Zr3GeO8 (I-42m): theory against experiment

Lattice constant a: calculated: PBEsol 5 Å; r2SCAN 5.015 Å; PBE 5.046 Å; HSE06 5.003 Å | lab: 5.005 Å (neutron diffraction)
Lattice constant c: calculated: PBEsol 10.43 Å; r2SCAN 10.49 Å; PBE 10.58 Å; HSE06 10.46 Å | lab: 10.452 Å (diffraction)
Volume: calculated: PET-OMAD-S (machine-learned potential) 10.85 Å³/atom; MS0 11.02 Å³/atom; PBEsol 10.86 Å³/atom; N12 10.75 Å³/atom; HSE06 10.89 Å³/atom; AM05 10.89 Å³/atom; PBE 11.23 Å³/atom; r2SCAN 11 Å³/atom; AFQMC on the volume (with the RPA's size correction) 10.84 Å³/atom; PET-MAD-S 1.6 (machine-learned potential) 10.99 Å³/atom; LDA 10.57 Å³/atom; r²SCAN+D3(BJ) 10.91 Å³/atom; r²SCAN+rVV10 10.92 Å³/atom; PBE0 10.89 Å³/atom | lab: 10.91 Å³/atom (diffraction)